First-principles data

[DFT (PBEsol)] Sr3Bi2 (R-3) (remark: without LO-TO splitting): maximum zone-center phonon frequency (no LO-TO splitting) = 137 cm⁻¹
[r2SCAN meta-GGA] Cu3Ge (No. 221): K_0 = 142 GPa
[DFT (PBEsol)] TaNbB2 (No. 26): lowest optical-branch frequency at the BZ center (negative for an imaginary mode) = 161.3 cm⁻¹, total EPC strength λ = 0.197, electronic MFP λ_e (T = 300 K) = 17.32 nm
[PET-OMat-S (machine-learned potential)] wurtzite MgSe: mean atomic volume = 26.9 A^3/atom
[r2SCAN meta-GGA] Cd4ZnSSe4 (No. 44): lowest optical-branch frequency at the BZ center (negative for an imaginary mode) = 34.37 cm⁻¹
[MACE-MPA-0 (machine-learned potential)] BiYSc6O12 (No. 148): formation enthalpy = -3.28 eV/atom
[HSE06 hybrid DFT] Ba2WO5 (Pnma), +3.6% uniaxial strain along [100]: calculated bandgap = 4.35 eV [lab value: unstrained Ba2WO5 (Pnma): band gap 3.9 eV (powder, UV-vis diffuse reflectance)]
[WC] PbMg2GeAs4 (No. 82): elastic stiffness constant C33 = 64.76 GPa, elastic stiffness constant C44 = 29.45 GPa, Voigt-Reuss-Hill Poisson ratio ν_VRH = 0.318, polycrystalline longitudinal sound velocity = 4.047 km s⁻¹, polycrystalline shear wave velocity = 2.090 km s⁻¹, Debye temperature from elastic constants = 231.4 K